Computed values

wurtzite cadmium telluride (10-10) surface (P63mc), 8.1 Å film / HSE06@PBE / computed band gap 2.0 eV [lab value: CdTe (P63mc): band gap 1.47 eV (film, UV-Vis absorption)]
Pt2Mo-type VNi2 (Immm) / r²SCAN+rVV10 / computed band gap 0.0 eV